DFT results

AlGaInScO<sub>6</sub> (space group R3, No. 146), -1.5% (0001) biaxial strain; DFT (PBE); calculated minimum direct band gap 3.359 eV
ordered Ni<sub>2</sub>Ge<sub>0.75</sub>Si<sub>0.25</sub> (space group Pmm2, No. 25), under uniaxial strain of -0.75% in the [010] direction; r2SCAN meta-GGA; electronic density of states near the Fermi level (within about 0.4 eV) 0.530 states/eV per atom; energy difference ΔE with respect to the unstrained lattice 0.560 meV atom⁻¹; stress along the uniaxial loading direction (positive for tension) -2.100 GPa
Cu<sub>2</sub>NiPt (space group C2/m, No. 12); WC; electronic density of states near the Fermi level (within about 0.2 eV) 0.609 states/eV per atom; average Fermi velocity 4.582 10⁵ m/s
B1 carborundum; GFN1-xTB (tight binding); energy per atom referenced to the R-3m structure 212.2 meV atom⁻¹
ordered Sn<sub>0.25</sub>Si<sub>0.75</sub> (space group R3m, No. 160); GFN1-xTB (tight binding); G<sub>VRH</sub> 32.26 GPa; Hill-averaged Young's modulus 84.44 GPa; elastic modulus C<sub>11</sub> 117.6 GPa; elastic modulus C<sub>12</sub> 49.76 GPa; elastic modulus C<sub>13</sub> 46.37 GPa; elastic modulus C<sub>33</sub> 144.0 GPa
MoTiN<sub>2</sub> (space group P6<sub>3</sub>/mmc, No. 194); r2SCAN meta-GGA (remark: doubtful: it includes the strain energy of another functional's geometry); formation enthalpy -1.09 eV atom⁻¹
wurtzite cadmium(II) telluride; SevenNet-0 (machine-learned potential); volume 36.4 A^3/atom [measured: CdTe (F-43m): volume = 34.01 Å³/atom (diffraction)]
Al<sub>3</sub>Ga<sub>3</sub>As<sub>5</sub>Sb (space group P3m1, No. 156), +1% (0001) biaxial strain; DFT (PBEsol); volume 24.1 A^3/atom
ZnSiP<sub>2</sub> (zinc silicon diphosphide) (space group Ama2, No. 40); revPBE; calculated electronic band gap 0.00 eV [measured: ZnSiP2 (I-42d): band gap = 2.13 eV (77 K, pseudodirect, possibly indirect or defect-related; E perpendicular to c, absorption)]
Hf18Co5Sn3Si (space group Pm); DFT (PBE); a 7.827 Å; cell length b 3.364 Å; length of lattice vector c 20.51 Å; conventional-cell β 100.6 deg
chalcopyrite copper indium selenide (space group I-42d, No. 122), +1.6% (100) biaxial strain; DFT (PBEsol); energy difference ΔE with respect to the unstrained lattice 2.133 meV atom⁻¹; average in-plane stress (tensile positive) 0.957 GPa
Al<sub>2</sub>Ga<sub>3</sub>InN<sub>6</sub> (space group P3m1, No. 156), (0001) in-plane biaxial strain of -2.25%, no out-of-plane cell relaxation; DFT (PBEsol); mean nearest-neighbour distance 1.912 Å; min. N–1NN distance 1.850 Å; maximum distance from N to its first-shell neighbors 2.143 Å
IrWO<sub>6</sub> (space group P4/mmm, No. 123), +2.4% uniaxial deformation along [001], cell otherwise fixed; PET-OMat-S (machine-learned potential); energy difference ΔE with respect to the unstrained lattice 12.52 meV atom⁻¹; stress along the uniaxial loading direction (positive for tension) 11.88 GPa
beta-caesium lead triiodide; DFT (PBEsol) (remark: doubtful); energy per atom referenced to the Pm-3m structure -26.19 meV atom⁻¹
Ni<sub>3</sub>PtGe<sub>2</sub>Si<sub>2</sub> (space group Pm, No. 6); DFT (PBE); a 5.363 Å; cell length b 3.483 Å; length of lattice vector c 5.922 Å; theoretical density 8.597 g cm⁻³; mean nearest-neighbour distance 2.358 Å; conventional-cell β 90.16 deg
Nb<sub>4</sub>C<sub>2</sub>PS (space group P-6m2, No. 187), -2.4% (0001) biaxial strain; DFT (PBE); strain component in the direction normal to (0001) 2.446 %
GeSiO4 (space group P63); DFT (PBE); calculated electronic band gap 4.19 eV
ordered Sn<sub>0.25</sub>Ge<sub>0.25</sub>Si<sub>0.5</sub>O<sub>2</sub> (space group Imm2, No. 44); rigid-ion Morse (force field); volume 9.5 A^3/atom
SnGe2SeTe2 (space group Imm2); DFT (PBE); maximum distance from Ge to its first-shell neighbors 3.337 Å
CoMo2 (space group Fmmm); vdW-DF-cx; softest optical mode frequency at q = 0 (negative if unstable) 127.5 1/cm
AlN (aluminium nitride); HSEsol; calculated minimum direct band gap 5.366 eV [measured: band gap = 6.2 eV (adamantine, 300 K)]
FeAuTe<sub>2</sub> (space group P-3m1, No. 164); DFT (PBE); electronic density of states near the Fermi level (within about 0.4 eV) 0.828 states/eV per atom; maximum site-projected spin moment 1.183 μ_B
CdMnTe<sub>2</sub> (space group R3m, No. 160), constrained to the MnHgTe<sub>2</sub> lattice; DFT (PBE); maximum site-projected spin moment 4.164 μ_B
In6SbAs5 (space group P3m1); r2SCANh (remark: doubtful: the run may have ended in a false, metastable or unconverged electronic or spin state); calculated electronic band gap 0.29 eV
Sb<sub>6</sub>C<sub>5</sub>Se<sub>5</sub> (space group Cm, No. 8); DFT (PBEsol); electronic density of states near the Fermi level (within about 0.4 eV) 0.250 states/eV per atom
WFe<sub>3</sub>Sb<sub>4</sub> (space group P2/m, No. 10); DFT (PBEsol); electronic density of states near the Fermi level (within about 0.2 eV) 0.799 states/eV per atom; spin polarisation near the Fermi level -47.92 %; maximum site-projected spin moment 1.919 μ_B
ZnSnO<sub>2</sub> (space group P4mm, No. 99); PBEsol+D3; effective mass of electrons 0.33 m_e
CuBi (space group P6<sub>3</sub>/mmc, No. 194); DFT-LDA; electronic density of states near the Fermi level (within about 0.2 eV) 0.416 states/eV per atom; average Fermi velocity 8.588 10⁵ m/s
SnHfS<sub>4</sub> (space group I-4, No. 82); PBE0@PBE; calculated minimum direct band gap 3.440 eV
CuBSi (space group P6<sub>3</sub>/mmc, No. 194); DFT (PBEsol); volume 11.6 A^3/atom
Al<sub>3</sub>PNSb (space group P3m1, No. 156); PET-OMat-S (machine-learned potential); softest optical mode frequency at q = 0 (negative if unstable) 68.23 1/cm
TiSnPb<sub>2</sub>O<sub>6</sub> (space group P4/mmm, No. 123); BLYP; calculated minimum direct band gap 1.843 eV